Calculated properties

formula, space group, system, functional, volume [Å³ per atom], expt.
Mg2ScPd3, P4/mmm, -1.5% uniaxial deformation along [110], HSE06, 16.5, -
YPd, Cmcm, -2.4% uniaxial deformation along [010], PBEsol, 21.4, -
InAlB2N4, Pm, -0.75% uniaxial deformation along [001], PBEsol, 8.9, -
Li5NBr2, Immm, -, LDA, 16.1, -
Ti2AlN, P63/mmc, -, MACE-MPA-0 (machine-learned potential), 13.2, -
LaWO4, Cmmm, -, MACE-MPA-0 (machine-learned potential), 15.0, -
BaZrO3, I4/mcm, -3% biaxial strain parallel to (001), r2SCAN, 14.3, unstrained BaZrO3 (Pm-3m): volume = 14.73 Å³/atom (diffraction)
Ni3In2Se2 shandite, -, under 4 GPa pressure, GAM, 17.0, -
TaAu5, C2/m, -, HSE06, 17.6, -
B7N6As, R3m, -, r2SCAN, 7.3, -
CaIrNiP2, I-4m2, -, MACE-MPA-0 (machine-learned potential), 15.3, -
ZnCdAl3GaO8, P-1, -, HSE06, 10.2, -
TiV2SiC4, P3m1, -, BEEF-vdW, 11.7, -
Ta2W2Nb, I4mm, -, MACE-MPA-0 (machine-learned potential), 17.3, -
Sn4SSeTe2, R3m, +3.6% biaxial strain parallel to (11-20), SOGGA, 28.6, -
CoNiCuSn2, P3m1, -2% biaxial strain parallel to (11-20), r2SCAN, 15.2, -
SrH2PbO2Br2, Cm, -, HSE06, 20.0, -
Ag3AuS2, R-3m, -, PBEsol, 24.6, Ag3AuS2 (P4132): volume = 19.13 Å³/atom (diffraction)
ZnSiO3 ilmenite, -, -2.25% uniaxial deformation along [1-100], MACE-MPA-0 (machine-learned potential), 9.3, unstrained ZnSiO3 (C2/c): volume = 11.05 Å³/atom (diffraction)
PbNb2GaSb2, P-4m2, -, HSE06, 20.6, -
ZrTiCu, Imma, -, PBEsol, 16.6, -
LaGaO2S, P4mm, -, HSE06+D3, 16.6, -
K4AuBr2Cl, P2/m, -, r2SCAN, 35.1, -
GaAlP2, C2/m, under 0.5 GPa pressure, GFN1-xTB (tight binding), 22.9, -
MgSnF6, Fm-3m, -, PET-OMat-S (machine-learned potential), 16.0, -
Ru6Zn2SiGe3, I4mm, -, PBEsol, 13.2, -
WMoO6, R3m, -, N12, 13.9, -
CaB2HfO6, R-3c, -, WC, 11.2, -
HfMoNi6, P-6m2, -, r²SCAN+rVV10, 11.9, -
SrScIn, P4/nmm, -, PET-MAD-S 1.6 (machine-learned potential), 32.3, -
CV2, P-3m1, -1.2% uniaxial strain along [11-20], MS-B86bl, 10.7, unstrained CV2 (Pbcn): volume = 10.99 Å³/atom (diffraction)
Zr4GeSi, I422, -3% biaxial strain parallel to (100), r²SCAN+rVV10, 18.8, -